{"compound": "cubic TlCl", "space_group": "Fm-3m, no. 225", "experiment": "density 6.37 g/cm³ (NaCl structure); TlCl (Fm-3m): a = 6.3 Å (film)", "method": "PBE", "cell length a [Å]": 6.528, "ρ_calc [g/cm³]": 5.726, "average nearest-neighbor distance [Å]": 3.264, "mean nearest-neighbour (NN) distance of thallium for a coordination number of 6 [Å]": 3.264}